DFT results

- C5NbTa3Ti (R3m), uniaxial strain ∥ [0001]: -2%: PBEsol lattice parameter a 3.142 Å, unit-cell edge length c 37.46 Å, calculated density 11.56 g cm⁻³, average nearest-neighbor distance 2.195 Å, shortest center-to-vertex distance in the Nb coordination polyhedron 2.215 Å, distance from niobium to the furthest atom in its first coordination sphere 2.223 Å
- KMn3NbO9 (Pmn21): PBE+U lattice parameter a 3.850 Å, b-axis length 6.264 Å, unit-cell edge length c 14.77 Å
- C54 titanium disilicide (Fddd): PBE lattice parameter a 4.808 Å, b-axis length 8.262 Å, unit-cell edge length c 8.583 Å, calculated density 4.053 g cm⁻³, average nearest-neighbor distance 2.546 Å, shortest center-to-vertex distance in the Ti coordination polyhedron 2.563 Å [lab value: a = 4.8, b = 8.268, c = 8.552 Å (diffraction, on the paper's own axes), density 4.12 g/cm³ (C54, calculated from lattice constants, X-ray)]
- N2TaTi (P3m1), under biaxial strain of +1.6% in the (0001) plane: r2SCAN lattice parameter a 3.236 Å, unit-cell edge length c 5.632 Å, calculated density 8.349 g cm⁻³, average nearest-neighbor distance 1.980 Å, shortest center-to-vertex distance in the Ta coordination polyhedron 2.017 Å, distance from tantalum to the furthest atom in its first coordination sphere 2.117 Å
- beta-PbO (Pbcm): PBE+D3(BJ) lattice parameter a 5.863 Å, b-axis length 5.529 Å, unit-cell edge length c 4.793 Å, calculated density 9.542 g cm⁻³, average nearest-neighbor distance 2.262 Å, shortest center-to-vertex distance in the Pb coordination polyhedron 2.262 Å [lab value: a = 5.891, b = 5.489, c = 4.775 Å (diffraction, on the paper's own axes), density 9.6 g/cm³ (β, orthorhombic (massicot))]
- Zr9Cr4Ni (P63/mmc): PBE lattice parameter a 8.707 Å, unit-cell edge length c 8.015 Å
- CdCu2Se4Si (I-4), under biaxial strain of +1.2% in the (001) plane: PBEsol lattice parameter a 5.677 Å, unit-cell edge length c 11.06 Å, calculated density 5.437 g cm⁻³, average nearest-neighbor distance 2.385 Å, shortest center-to-vertex distance in the Cd coordination polyhedron 2.614 Å, distance from cadmium to the furthest atom in its first coordination sphere 2.614 Å
- Mo2S7SeTa2 (P3m1), under biaxial strain of +0.75% in the (0001) plane: PBE+D3(BJ) lattice parameter a 3.267 Å, unit-cell edge length c 24.14 Å, calculated density 6.378 g cm⁻³, average nearest-neighbor distance 2.449 Å, shortest center-to-vertex distance in the Se coordination polyhedron 2.534 Å, distance from selenium to the furthest atom in its first coordination sphere 2.534 Å
- RbMgCoF6 (Imma): PBE+U lattice parameter a 7.262 Å, b-axis length 7.375 Å, unit-cell edge length c 10.26 Å
- AlBe2GaIr4 (R-3m), under biaxial strain of -0.8% in the (0001) plane: r2SCAN lattice parameter a 4.085 Å, unit-cell edge length c 20.34 Å, calculated density 14.98 g cm⁻³, average nearest-neighbor distance 2.500 Å, shortest center-to-vertex distance in the Al coordination polyhedron 2.506 Å, distance from aluminum to the furthest atom in its first coordination sphere 2.526 Å
- CoF11NaZr2 (C2/m), uniaxial strain ∥ [010]: -1%: PBEsol lattice parameter a 9.095 Å, b-axis length 6.646 Å, unit-cell edge length c 7.772 Å, calculated density 3.729 g cm⁻³, average nearest-neighbor distance 2.031 Å, shortest center-to-vertex distance in the F coordination polyhedron 1.944 Å [lab value: CoF11NaZr2 (C2/m): a = 9.037, b = 6.7, c = 7.725 Å (diffraction, on the paper's own axes)]
- demicheleite-(Br) (bismuth thiobromide), under biaxial strain of +1.5% in the (100) plane: PBE+D3(BJ) lattice parameter a 8.053 Å, b-axis length 4.115 Å, unit-cell edge length c 9.874 Å, calculated density 6.515 g cm⁻³, average nearest-neighbor distance 2.768 Å, shortest center-to-vertex distance in the Bi coordination polyhedron 2.625 Å [lab value: BiSBr (Pnma): a = 8.02, b = 4.01, c = 9.7 Å (diffraction, on the paper's own axes); unstrained BiSBr (Pnma): density 6.83 g/cm³ (298 K, X-ray)]
- Cd4MgO8Zn3 (Pm), uniaxial strain ∥ [001]: +1.2%: r2SCAN lattice parameter a 8.088 Å, b-axis length 3.381 Å, unit-cell edge length c 8.239 Å, calculated density 5.907 g cm⁻³, average nearest-neighbor distance 2.029 Å, shortest center-to-vertex distance in the Zn coordination polyhedron 1.961 Å
- high-temperature clinoenstatite (magnesium metasilicate), uniaxial strain ∥ [010]: -2%: PBEsol lattice parameter a 10.16 Å, b-axis length 8.554 Å, unit-cell edge length c 5.348 Å, calculated density 3.108 g cm⁻³, average nearest-neighbor distance 1.701 Å, shortest center-to-vertex distance in the Mg coordination polyhedron 1.992 Å [lab value: unstrained MgSiO3 (phase not stated): density 3.18 g/cm³]
- MnPV (P4/nmm), under biaxial strain of +2% in the (110) plane: PBE lattice parameter a 3.482 Å, unit-cell edge length c 6.183 Å, calculated density 6.066 g cm⁻³, average nearest-neighbor distance 2.397 Å, shortest center-to-vertex distance in the V coordination polyhedron 2.448 Å, distance from vanadium to the furthest atom in its first coordination sphere 2.748 Å
- In2IrMn (Fm-3m), at 3 GPa: PBE lattice parameter a 6.504 Å, calculated density 11.51 g cm⁻³, average nearest-neighbor distance 2.816 Å, mean distance between the iridium site and the 8 closest atoms 2.816 Å
- CaMn2O12Si4 (C2): r2SCAN lattice parameter a 9.492 Å, b-axis length 8.638 Å, unit-cell edge length c 5.353 Å, calculated density 3.552 g cm⁻³, average nearest-neighbor distance 1.685 Å, lattice angle β of the conventional cell 104.6 degrees
- As2Cl12Cs4Mn (R-3m): PBEsol lattice parameter a 7.280 Å, unit-cell edge length c 35.48 Å, calculated density 3.554 g cm⁻³, average nearest-neighbor distance 2.645 Å
- CGePbSi (P3m1), under biaxial strain of -1.2% in the (0001) plane: PBEsol lattice parameter a 3.773 Å, unit-cell edge length c 12.59 Å, calculated density 6.850 g cm⁻³, average nearest-neighbor distance 2.208 Å, shortest center-to-vertex distance in the C coordination polyhedron 1.875 Å, distance from carbon to the furthest atom in its first coordination sphere 2.306 Å
- LuNi5 (P6/mmm): PBE lattice parameter a 4.839 Å, unit-cell edge length c 3.957 Å, calculated density 9.694 g cm⁻³, average nearest-neighbor distance 2.483 Å, shortest center-to-vertex distance in the Lu coordination polyhedron 2.794 Å, distance from lutetium to the furthest atom in its first coordination sphere 3.125 Å [lab value: a = 4.834, c = 3.969 Å (diffraction)]
- AgAuS (Fddd), under biaxial strain of -1.2% in the (001) plane: PBEsol lattice parameter a 9.440 Å, b-axis length 9.865 Å, unit-cell edge length c 10.36 Å, calculated density 9.274 g cm⁻³, average nearest-neighbor distance 2.417 Å, shortest center-to-vertex distance in the S coordination polyhedron 2.309 Å [lab value: unstrained AgAuS (petrovskaite): density 9.44 g/cm³ (X-ray density)]
- Al2As7Ga2In3 (R3m), under biaxial strain of +1% in the (0001) plane: PBEsol lattice parameter a 4.178 Å, unit-cell edge length c 70.66 Å, calculated density 4.954 g cm⁻³, average nearest-neighbor distance 2.505 Å, shortest center-to-vertex distance in the Ga coordination polyhedron 2.450 Å, distance from gallium to the furthest atom in its first coordination sphere 2.527 Å
- Pb3ZrTi2O9 (Cmm2): PBE lattice parameter a 5.568 Å, b-axis length 16.71 Å, calculated density 7.369 g cm⁻³, average nearest-neighbor distance 2.017 Å, shortest center-to-vertex distance in the Zr coordination polyhedron 1.946 Å, distance from zirconium to the furthest atom in its first coordination sphere 2.103 Å
- HfN5Ti4 (R-3m), uniaxial strain ∥ [11-20]: -1.5%: PBE lattice parameter a 3.052 Å, unit-cell edge length c 37.40 Å, calculated density 7.333 g cm⁻³, average nearest-neighbor distance 2.137 Å, shortest center-to-vertex distance in the N coordination polyhedron 2.123 Å, distance from nitrogen to the furthest atom in its first coordination sphere 2.223 Å
- θ-Al2O3 (C2/m), -0.8% uniaxial strain along [010]: LDA lattice parameter a 11.75 Å, b-axis length 2.876 Å, unit-cell edge length c 5.600 Å, calculated density 3.689 g cm⁻³, average nearest-neighbor distance 1.779 Å, shortest center-to-vertex distance in the O coordination polyhedron 1.748 Å [lab value: Al2O3 (C2/m): a = 11.86, c = 5.63 Å (powder, X-ray diffraction, on the paper's own axes); unstrained Al2O3 (θ, monoclinic, C2/m): density 3.56 g/cm³]
- CdHg2Te4Zn (P-42m), uniaxial strain ∥ [001]: +2%: PBEsol lattice parameter a 6.354 Å, unit-cell edge length c 6.529 Å, calculated density 6.863 g cm⁻³, average nearest-neighbor distance 2.717 Å, shortest center-to-vertex distance in the Cd coordination polyhedron 2.811 Å, distance from cadmium to the furthest atom in its first coordination sphere 2.811 Å
- WMoO6 (P4/mmm): PBE lattice parameter a 5.412 Å, unit-cell edge length c 3.827 Å, calculated density 5.568 g cm⁻³, average nearest-neighbor distance 1.910 Å, shortest center-to-vertex distance in the W coordination polyhedron 1.913 Å, distance from tungsten to the furthest atom in its first coordination sphere 1.918 Å
- chalcopyrite CGSe: PBE lattice parameter a 5.673 Å, unit-cell edge length c 11.26 Å, calculated density 5.338 g cm⁻³, average nearest-neighbor distance 2.440 Å, shortest center-to-vertex distance in the Ga coordination polyhedron 2.471 Å, distance from gallium to the furthest atom in its first coordination sphere 2.471 Å [lab value: a = 5.61 Å (chalcopyrite, 300 K), density 5.56 g/cm³ (chalcopyrite)]
- Ge2Ni2Pt3Si3 (Cmmm): PBE+D3(BJ) lattice parameter a 3.929 Å, b-axis length 27.46 Å, unit-cell edge length c 2.699 Å, calculated density 10.63 g cm⁻³, average nearest-neighbor distance 2.423 Å, shortest center-to-vertex distance in the Si coordination polyhedron 2.345 Å
- BF4InS (F-43m): PBEsol lattice parameter a 7.032 Å, calculated density 4.464 g cm⁻³, average nearest-neighbor distance 1.839 Å
- HfNb3Si4 (Pmmm), at 8 GPa: PBEsol lattice parameter a 3.552 Å, b-axis length 4.540 Å, unit-cell edge length c 7.492 Å, calculated density 7.829 g cm⁻³, average nearest-neighbor distance 2.572 Å, shortest center-to-vertex distance in the Si coordination polyhedron 2.557 Å
- Ge3Si13 (Cm), -1.6% biaxial strain in the (001) plane: PBE lattice parameter a 12.74 Å, b-axis length 3.847 Å, unit-cell edge length c 13.64 Å, calculated density 2.936 g cm⁻³, average nearest-neighbor distance 2.357 Å, shortest center-to-vertex distance in the Ge coordination polyhedron 2.395 Å